We ran optB88-vdW on BFCl₂ (space group Cmcm) (at a pressure of 1.5 GPa) (remark: without LO-TO splitting) and found that its top zone-centre optical mode is 1185 1/cm.

When PtPd₂ (space group P3̄m1) (+1% equibiaxial strain in (0001)) is calculated with DFT (r2SCAN) (remark: without LO-TO splitting), the top zone-centre optical mode is 199 1/cm.

We ran DFT (r2SCAN) on MgTiF₆ (space group C2/m) (remark: without LO-TO splitting) and found that its top zone-centre optical mode is 681 1/cm.

When Mg₂Cd₄S₃Se₃ (space group Cm) (using the Mg₂Pb₄S₃Se₃ cell parameters) is calculated with MACE-MPA-0 (machine-learned potential) (remark: without LO-TO splitting), the top zone-centre optical mode is 289 1/cm.

When tetragonal BaWO₄ is calculated with PET-OMat-S (machine-learned potential) (remark: without LO-TO splitting), the top zone-centre optical mode is 869 1/cm. As measured, BaWO4 (I41/a) has a highest zone-centre phonon of 926 cm⁻¹ (scheelite, single crystal, 300 K, Raman scattering).

When Ga4In2PSb5 (space group P3m1) is calculated with MACE-MPA-0 (machine-learned potential) (remark: without LO-TO splitting), the top zone-centre optical mode is 328 1/cm.

When ScPt₂Ni (space group P4/mmm) is calculated with SevenNet-l3i5 (machine-learned potential) (remark: without LO-TO splitting), the top zone-centre optical mode is 267 1/cm.

When ScGaAlN₃ (space group P6₃mc) is calculated with PET-MAD-S 1.6 (machine-learned potential) (remark: without LO-TO splitting), the top zone-centre optical mode is 768 1/cm.

When 2H-WSe₂ is calculated with rVV10 (remark: without LO-TO splitting), the top zone-centre optical mode is 289 1/cm. Measurements on WSe2 (P63/mmc) find a highest zone-centre phonon of 310 cm⁻¹ (resonant Raman scattering).

When CdHgZn₂Te₄ (space group P4̄2m) is calculated with vdW-DF-cx (remark: without LO-TO splitting), the top zone-centre optical mode is 181 1/cm.

We ran DFT (PBEsol) on Ti₃HfC₃N (space group Amm2) (remark: without LO-TO splitting) and found that its top zone-centre optical mode is 754 1/cm.

We ran hybrid DFT (HSE06) on CdGaBiSe (space group R3m) (remark: without LO-TO splitting) and found that its top zone-centre optical mode is 218 1/cm.

We ran DFT (PBEsol) on anatase TiO2 (space group I41/amd) (remark: without LO-TO splitting) and found that its top zone-centre optical mode is 622 1/cm. Experimentally, TiO2 (I41/amd) has a highest zone-centre phonon of 639 cm⁻¹ (anatase, powder, Raman).

When MoNi₅ (space group P6̄2m) is calculated with HISS (remark: without LO-TO splitting), the top zone-centre optical mode is 301 1/cm.

When Li3PTe4 (space group I-42m) is calculated with DFT (PBEsol) (remark: doubtful: it relaxed to a cell whose proportions differ from the given one's by over 8%; without LO-TO splitting), the top zone-centre optical mode is 399 1/cm.

When Sn₂Ge₃SeTe₄ (space group R3m) is calculated with rVV10 (remark: without LO-TO splitting), the top zone-centre optical mode is 163 1/cm.

We ran DFT (r2SCAN) on GeSiO4 (space group Cmmm) (+1.5% shear strain between [001] and [100]) (remark: without LO-TO splitting) and found that its top zone-centre optical mode is 906 1/cm.

When SrO₂ (space group C2/c) (-1.5% equibiaxial strain in (001)) is calculated with DFT (r2SCAN) (remark: without LO-TO splitting), the top zone-centre optical mode is 903 1/cm. Measurements on unstrained SrO2 (I4/mmm) find a highest zone-centre phonon of 865 cm⁻¹ (powder, Raman).

When Ba₃P₂O₈ (space group R3̄m) (applied [11̄00]–[112̄0] shear of +2.25%) is calculated with DFT (PBEsol) (remark: without LO-TO splitting), the top zone-centre optical mode is 1021 1/cm. Experimentally, unstrained Ba3P2O8 (R-3m) has a highest zone-centre phonon of 1043 cm⁻¹ (powder, Raman).

We ran DFT (PBEsol) on YOs2P2 (space group I4/mmm) (remark: without LO-TO splitting) and found that its top zone-centre optical mode is 460 1/cm.

When VPd (space group Pmma) (-0.75% [100] uniaxial strain) is calculated with optPBE-vdW (remark: without LO-TO splitting), the top zone-centre optical mode is 232 1/cm.

We ran PET-MAD-S 1.6 (machine-learned potential) on BaInGa3 (space group I-4m2) (+3% biaxial strain in the (001) plane, other dimensions held) (remark: without LO-TO splitting) and found that its top zone-centre optical mode is 187 1/cm.

When TaMo2S5Se (space group P3m1) is calculated with rVV10 (remark: without LO-TO splitting), the top zone-centre optical mode is 428 1/cm.

When CsAuMgTe₂ (space group Cmme) (+1.5% equibiaxial strain in (010)) is calculated with DFT (PBEsol) (remark: without LO-TO splitting), the top zone-centre optical mode is 277 1/cm.

When PdAuNiSn₂ (space group P3m1) (-0.5% equibiaxial strain in (101̄0)) is calculated with MACE-MPA-0 (machine-learned potential) (remark: without LO-TO splitting), the top zone-centre optical mode is 193 1/cm.

When InFeB₂O₆ (space group R3̄) (-2% [112̄0] uniaxial strain) is calculated with DFT (PBEsol) (remark: not the ground state; without LO-TO splitting), the top zone-centre optical mode is 1226 1/cm.

When TiMoCAs (space group P6₃mc) is calculated with hybrid DFT (HSE06) (remark: without LO-TO splitting), the top zone-centre optical mode is 647 1/cm.

When AgCdAsS₄ (space group I4̄) (using the AgZnAsS₄ cell parameters) is calculated with DFT (PBEsol) (remark: without LO-TO splitting), the top zone-centre optical mode is 387 1/cm.

When Al5As2Sb3 (space group R-3m) (-3% biaxial strain in the (11-20) plane) is calculated with DFT (PBEsol) (remark: without LO-TO splitting), the top zone-centre optical mode is 297 1/cm.

When FrRbAg₂Te₂ (space group P3̄m1) (applied [112̄0]–[11̄00] shear of +3.38%) is calculated with DFT (r2SCAN) (remark: without LO-TO splitting), the top zone-centre optical mode is 129 1/cm.

When MgSe₂ (space group R3̄m) (+3.6% equibiaxial strain in (0001)) is calculated with AM05 (remark: without LO-TO splitting), the top zone-centre optical mode is 272 1/cm.

We ran DFT (PBEsol) on HfZrTa₂N₄ (space group Pmm2) (remark: without LO-TO splitting) and found that its top zone-centre optical mode is 660 1/cm.